Computed values

MoS<sub>2</sub> (molybdenum disulfide), nanosheet | HSE06 | computed band-gap energy: 2.16 eV
FeSi-type RuSi in P213, +1.5% biaxial strain in the (001) plane, other dimensions held | CHGNet 0.3.0 (machine-learned potential) | minimum optical phonon frequency ω<sub>min</sub> at the Γ point (imaginary modes negative): 58.00 cm⁻¹
Cu<sub>2</sub>AgNi in R3m, rhombohedral | PBEsol | lattice parameter along the a axis: 2.627 Å | unit-cell parameter c: 25.16 Å | density ρ: 9.730 g/cm^3 | average distance from each atom to its closest neighbor: 2.513 Å
InBNSb in P3m1, trigonal | r2SCAN+rVV10 (remark: doubtful: it includes the strain energy of another functional's geometry) | ΔH<sub>f</sub>: 0.56 eV per atom
GeO (germanium monoxide) in P4/nmm, tetragonal | r2SCAN+rVV10 | mean atomic volume: 13.6 Å3/atom
ZrNiSi2 in Pmn21 | LDA (remark: doubtful: it includes the strain energy of another functional's geometry) | ΔH<sub>f</sub>: -0.67 eV per atom
InBSb2 in Cm | MACE-MPA-0 (machine-learned potential) (remark: without LO-TO splitting) | highest optical phonon frequency at Γ: 481 cm⁻¹
2H-WSe2 in P63/mmc | LDA | mean atomic volume: 19.5 Å3/atom; vs experiment: volume 20.15 Å³/atom (diffraction)
AlMoB<sub>3</sub> in Cm, monoclinic | SevenNet-0 (machine-learned potential) | ΔH<sub>f</sub>: -0.27 eV per atom
MnBa<sub>3</sub>P<sub>3</sub> in Cmce, orthorhombic | PBE | lattice parameter along the a axis: 19.43 Å | cell parameter along the b axis: 6.711 Å | unit-cell parameter c: 13.03 Å
Ni<sub>3</sub>IrRu<sub>4</sub> in Fmm2, orthorhombic, -1% isotropic strain within the (010) plane | PBEsol | computed band-gap energy: 0.00 eV
Sn3Ge3N8 in P-6 | r2SCAN (remark: doubtful) | hole effective mass (harmonic mean over directions): 1.732 m₀
ordered HgS<sub>0.75</sub>Se<sub>0.25</sub> in Pm, monoclinic | PBEsol | Hg-site bond length averaged over the 4 nearest neighbours: 2.579 Å
Cu<sub>2</sub>Ni in C2/m, monoclinic | EAM (force field) | mean atomic volume: 11.5 Å3/atom
ZnB₄Pb in Pmmm | PBEsol | ΔH<sub>f</sub>: 0.61 eV per atom
ordered Cd<sub>0.5</sub>Zn<sub>0.5</sub>O in P-4m2, tetragonal | LDA | minimum optical phonon frequency ω<sub>min</sub> at the Γ point (imaginary modes negative): 91.51 cm⁻¹
SnZnCu<sub>2</sub>O<sub>4</sub> in P-3m1, trigonal | PBE (remark: doubtful: the smearing may have much effect on the result) | total magnetic moment per atom: 0.00 μ_B/atom
ordered Mg<sub>0.375</sub>Zn<sub>0.625</sub>O in Pm, monoclinic, uniaxial [001] strain of +2% | PBE | m<sub>e</sub>*: 0.24 m₀
SbNbO<sub>4</sub> in Pnna, orthorhombic | PBE (remark: doubtful: it includes the strain energy of another functional's geometry) | ΔH<sub>f</sub>: -2.05 eV per atom
GaTi<sub>2</sub>S<sub>4</sub> in Fd-3m, cubic, at a pressure of 9 GPa | rSCAN | computed band-gap energy: 0.00 eV
In2NAs in P3m1, -0.5% biaxial strain in the (0001) plane | MACE-MPA-0 (machine-learned potential) | mean atomic volume: 21.8 Å3/atom
ordered In<sub>0.2</sub>Al<sub>0.8</sub>P<sub>0.5</sub>Sb<sub>0.5</sub> in Cm, monoclinic | PBE | mean atomic volume: 26.2 Å3/atom
NaSbO<sub>3</sub> (sodium antimonate) in Cmcm, orthorhombic | MACE-MPA-0 (machine-learned potential) | ΔE relative to Pnma: 9.20 meV per atom
Sc5FeSb3 in P63/mcm | LDA (remark: doubtful: it includes the strain energy of another functional's geometry) | ΔH<sub>f</sub>: -0.74 eV per atom